First-principles data

Sc$_3$CoIn(10-10) surface [P6$_3$/mmc], 5.9 Å thick layer / HSE06 / work function 3.64 eV
chalcopyrite magnesium silicon arsenide [I-42d], Mg-site Ru, 1 out of 10 / mTASK / calculated widest gap near the Fermi level 0.826 eV / calculated gap between filled and empty levels 0.826 eV [observed: undoped MgSiAs2 (I-42d): optical gap 1.83 eV (at an unstated temperature)]
In$_6$GaBi [P4/mmm], In-site Si (next to 4 Ga and 8 In), 1 out of 24 / PBEsol (remark: doubtful: the k-mesh, or the interpolation on it, may be too coarse) / lattice constant c 8.289 Å
ZrTiGeSi$_3$ [C222$_1$], neutral Zr antisite on the Si site (14-fold site), simulation box of 36 atoms / r2SCAN / largest shift of a host atom 0.238 Å